DFT results

| Crystal | Space group | System | Method | Remark | Result | lab value |
|---|---|---|---|---|---|---|
| antifluorite K2O | Fm-3m | - | r²SCAN | - | E_form -1.2 eV/atom | formation enthalpy -363 kJ/mol (cubic) |
| Be4SbO7 | F-43m | - | r²SCAN | - | magnetization M 0.1 Bohr magnetons per atom | - |
| YB6 | Pm-3m | - | r²SCAN | - | magnetization M 0.0 Bohr magnetons per atom | - |
| Ba2Ir3O8 | C2/m | - | r²SCAN | - | ρ_calc 8.27 g/cm^3; signed distance to the hull of all other phases (positive above) 42 meV/atom; cohesive energy (E_coh) 5.29 eV/atom | - |
| Mg5P8 | C2/m | - | r²SCAN | - | incompressibility 67 GPa | - |
| Ru2O5 | C2/c | - | PBEsol+DMFT at 600 K | - | percentage of magnetic-ion-derived states at the poorer edge of the DMFT gap Eg, reported as 0 if Eg is zero or set by a wide band 0.00 % | - |
| inverse Heusler Fe2CoSi | - | (110) surface plane | r²SCAN | - | E_vac − EF 4.8 eV | - |
| Zr5Sn4 | P63/mcm | (0001) surface | r²SCAN | - | surface energy γ 1.5 J/m² | - |
| ScNi2Si2 | I4/mmm | - | r²SCAN | - | modulus of rigidity 67.9 GPa; modulus of elasticity 178 GPa | - |
| alpha-CsSO2F | - | - | diffusion Monte Carlo on cohesion (with LDA's fixed nodes, against r²SCAN) | - | diffusion Monte Carlo correction to the cohesive energy -0.08 eV/atom | - |
| Nb3S4 | P63/m | (12-30) surface plane | r²SCAN | - | surface energy γ 0.9 J/m² | - |
| defect chalcopyrite HgGa2S4 | I-4 | - | AFQMC on cohesion (against r²SCAN+rVV10) | - | auxiliary-field quantum Monte Carlo correction to the cohesive energy -0.06 eV/atom | - |
| Ga2GeS | I-42d | - | AFQMC on cohesion (against r²SCAN) | - | auxiliary-field quantum Monte Carlo correction to the cohesive energy 0.10 eV/atom | - |
| Co2MnSn | Fm-3m | - | r²SCAN | - | average volume per atom 13 A^3/atom | volume 13.57 Å³/atom (diffraction) |
| CaFeB | P4/nmm | - | r²SCAN+rVV10 | - | average volume per atom 18 A^3/atom | - |
| ZrMoN | P4/nmm | - | r²SCAN | - | ρ_calc 8.27 g/cm^3; signed distance to the hull of all other phases (positive above) 25 meV/atom; cohesive energy (E_coh) 6.64 eV/atom; electronic DOS g(EF) 0.39 per eV per atom | - |
| K3HP2O6F2 | Cc | - | r²SCAN | - | incompressibility 33 GPa | - |
| Y2Pd12Ge7 | P-3 | - | r²SCAN | - | magnetization M 0.0 Bohr magnetons per atom | - |
| Fe3Al2B2 | Cmmm | - | r²SCAN | - | magnetization μ_0M (r2SCAN) 0.00 T | - |
| Cu3SbTe4 | I-42m | (112) surface plane | r²SCAN | - | surface energy γ 0.3 J/m² | - |
| ordered Ba0.8Sr0.2O | R-3m | - | HSE | - | calculated smallest valence-to-conduction band separation at the same k-point 3.50 eV | - |
| ScNi4Si | Cmmm | (100) surface plane, spin polarization neglected | r²SCAN | - | E_vac − EF 4.3 eV | - |
| Tm2Ni3In5 | Cmc21 | (041) surface plane, spin polarization neglected | r²SCAN | - | surface energy γ 1.2 J/m² | - |
| ZrZn | Pm-3m | (111) surface | r²SCAN | - | surface energy γ 1.9 J/m² | - |
| BaPr3Ni2O8 | Amm2 | - | r²SCAN+U | 4f moments left out; the magnetic order is undecided | magnetization M 0.2 Bohr magnetons per atom | - |
| ordered In0.5Ga0.5Se0.5S0.5 | P-3m1 | - | HSE | - | magnetization M 0.0 Bohr magnetons per atom | - |
| scheelite-type ZrSiO4 | - | species: Al | r²SCAN | - | energy liberated by reaction with solid Al 1.31 eV per Al atom; weight gain in the first step of aluminum uptake 39.3 % | - |
| PdThTe2 | P3m1 | - | rev-vdW-DF2 | - | ρ_calc 7.67 g/cm^3; signed distance to the hull of all other phases (positive above) 59 meV/atom | - |
| CrMnSb2 | P-3m1 | - | r²SCAN | - | modulus of rigidity 37 GPa; modulus of elasticity 93 GPa | - |
| MgV2O5 | Cmcm | gap: own, wavelength: 589, thickness: 500 | r²SCAN+U with independent particles and r²SCAN+U's gap, at 589 nm | - | sub-direct-gap refractive index n(589 nm) 2.14; double refraction at 589 nm (if that is longer than the direct-gap wavelength) 0.245 | - |
| ordered AuI1.5Br0.5 | P-1 | - | r²SCAN+rVV10 | - | ρ_calc 6.76 g/cm^3; signed distance to the hull of all other phases (positive above) 32 meV/atom; cohesive energy (E_coh) 2.29 eV/atom | - |
| Dy2IrGa3 | P63/mmc | - | r²SCAN | 4f moments left out; the magnetic order is undecided | maximum atomic magnetic moment μ_max 0.07 Bohr magnetons; magnetization 0.03 T; magnitude of the spin polarization at the Fermi level 8 %; E(lowest non-FM order) − E(FM) 2 meV per magnetic atom | - |